Calculated properties

orthorhombic Bi6Ca4O13 [Amm2, orthorhombic]
functional: r2SCAN
formation energy: -1.99 eV/atom

Ba2BiHgO6 [Fm-3m]
functional: r2SCAN+rVV10
formation energy: -1.73 eV/atom

trigonal BiLiSe2 [P-3m1, trigonal]
functional: r2SCAN+rVV10
formation energy: -0.80 eV/atom

ZnWMoO6 [P42nm]
functional: r2SCAN
formation energy: -2.05 eV/atom

rhombohedral Ca3CdO8 [R-3, rhombohedral]
functional: r2SCAN
formation energy: -1.74 eV/atom

tetragonal Au15Cu30K14 [P4/mmm, tetragonal]
functional: r2SCAN
formation energy: -0.11 eV/atom

orthorhombic ZnBeP4 [P212121, orthorhombic]
functional: r2SCANh
formation energy: -0.35 eV/atom

orthorhombic IrRh2 [Immm, orthorhombic]
functional: r2SCAN
formation energy: -0.03 eV/atom

orthorhombic NiTiSi [Pnma, orthorhombic]
functional: r2SCAN
formation energy: -0.87 eV/atom

tetragonal VFeMg30O32 [P4/mmm, tetragonal]
functional: r2SCAN+U
formation energy: -2.96 eV/atom

hexagonal Sc3TeSe [P63mc, hexagonal]
functional: r2SCAN
formation energy: -1.20 eV/atom

triclinic Mo2RuTe4 [P-1, triclinic]
functional: r2SCAN+rVV10
formation energy: -0.35 eV/atom

orthorhombic TlLi3F6 [Pna21, orthorhombic]
functional: r2SCAN+rVV10
formation energy: -2.74 eV/atom

Mg2TiO3 [P-3m1]
functional: r2SCAN
formation energy: -2.80 eV/atom

trigonal Al3Zn5Ag3 [P3m1, trigonal]
functional: r2SCAN
formation energy: -0.01 eV/atom

MgAl2HfN4 [Pc]
functional: r2SCAN
formation energy: -1.55 eV/atom

hexagonal Sn3Ga2Dy3 [P-62m, hexagonal]
functional: r2SCAN
formation energy: -0.73 eV/atom

rhombohedral RuBa3NaS6 [R-3c, rhombohedral]
functional: r2SCAN
formation energy: -1.58 eV/atom

rock-salt yttrium monotelluride [Fm-3m, cubic]
functional: LDA
formation energy: -1.42 eV/atom

tetragonal SiO2 (silicon dioxide) [I-42d, tetragonal]
functional: r2SCAN
formation energy: -3.03 eV/atom
experiment: SiO2 (P3221): formation enthalpy -910.6 kJ/mol (298.15 K, CODATA key value)

trigonal ordered CuIn0.5Ga0.5O2 [P-3m1, trigonal]
functional: r2SCAN
formation energy: -1.35 eV/atom

monoclinic Hf3CaS6 [C2/m, monoclinic]
functional: r2SCAN+rVV10
formation energy: -1.94 eV/atom

Pt3Ge2 [P-3m1]
functional: PBEsol
formation energy: -0.34 eV/atom

orthorhombic ordered Sn0.5Ge0.5O2 [Cmmm, orthorhombic]
functional: r2SCAN+rVV10
formation energy: -1.88 eV/atom